Simulation summary

compound; space group; system; measured; theory; remark; calculated band gap Eg [eV]
Pd2Si; P4/nmm; (100) surface, 3.7 Å film; bulk Pd2Si (P-62m): band gap = 0 eV (a metal, no gap); TM; -; 0.0
ScZr3N4; Pm-3m; -; -; HSE; -; 0.0
(110)-oriented PtCu2Al surface; F-43m; t_film = 8.4 Å; -; HSE12s; -; 0.0
(110)-oriented MgAgSn surface; F-43m; t_film = 4.6 Å; -; GGA-PBEsol; -; 0.0
TeAsI; P21/m; freestanding sheet, N = 2 layers; -; HISS+SOC; -; 1.5
(0001)-oriented elemental rhodium surface; R-3m; t_film = 4.4 Å; bulk Rh (phase not stated): band gap = 0 eV (a metal, no gap); rev-vdW-DF2; -; 0.0
(100)-oriented Zn5S3Se2 surface; Imm2; t_film = 5.8 Å; -; HSE; -; 3.3
SrCaAuAg; -; (110) film, about 8 Å thick, with Zn for the outermost Ag; -; HSE; -; 0.0
BaNi2Ga2; I4/mmm; (100) surface, 8.3 Å film; -; r²SCAN; -; 0.0
V3GaN; Cmcm; -; -; SCAN; -; 0.0
Au2Ag3Cu2; Cmmm; (110) surface, 12.0 Å film; -; HSE; -; 0.0
BaSrPt2Ga2; P-3m1; -; -; r²SCAN; -; 0.0
HfTa2Al2; P4/mbm; -; -; BLYP; -; 0.0
Au2AgAl; P4/mmm; -; -; HSE; -; 0.0
UMn4P2; P42/mnm; -; -; GGA-PBEsol; -; 0.0
(100)-oriented Mg3SSe2 surface; Immm; t_film = 9.5 Å; -; HSE; -; 1.9
(001)-oriented Ag8Al surface; I4/mmm; t_film = 4.1 Å; -; HISS; -; 0.0
(110)-oriented TiW2Mn surface; F-43m; t_film = 6.5 Å; -; r²SCAN; doubtful; 0.0
RbGeO6I; P312; -; -; HSE; -; 4.8
(100)-oriented PdIn2 surface; I4/mcm; t_film = 6.5 Å; -; HSE; -; 0.0
(001)-oriented ZrPdSb surface; Pnma; t_film = 7.9 Å; -; HISS; -; 0.0
(11-20)-oriented Hf2CSe surface; R3m; t_film = 8.4 Å; -; HSE03; -; 0.0
(010)-oriented NaHgSe surface; C2/m; t_film = 5.4 Å; -; HSE; -; 2.8
SrCaHgP2; Cmc21; (010) surface, 8.3 Å film; -; sX-LDA; -; 0.7
NiAu5; -; (100) film, about 13 Å thick ({100} on the underlying tetragonal axes), with Ag for the outermost Au; -; r²SCAN; -; 0.0
Tl4Cr2F2ICl5; C2/m; -; -; PBEsol+DMFT; -; 1.1
RuSeTe; P21/c; -; -; optB86b-vdW; -; 0.5
Zr4CuC2N; R-3m; (11-20) surface, 8.2 Å film; -; HSE; -; 0.0
(100)-oriented UPS surface; P4/nmm; t_film = 3.7 Å; bulk UPS (P4/nmm): band gap = 0 eV (a metal, no gap); HISS; -; 0.0
Mg3Y3RhPd2; P-62m; (10-10) surface, 12.6 Å film; -; r2SCAN+D3(BJ)-ATM; -; 0.0
gallium mononitride; -; (110) slab, thickness of about 8 Å, with substitution of the outermost Ga by Sc; -; HSE; -; 1.5
(11-20)-oriented Ba4SiGe surface; R-3m; t_film = 8.3 Å; -; GGA-PBEsol; -; 0.0